crystal	theory	formation energy [eV per atom]	measured
alpha-La$_3$Al$_{11}$	r2SCAN meta-GGA	-0.41	formation enthalpy -574 kJ/mol, or -0.4249 eV/atom (powder, direct calorimetry)
delafossite CuInO$_2$	r2SCAN meta-GGA	-1.33	-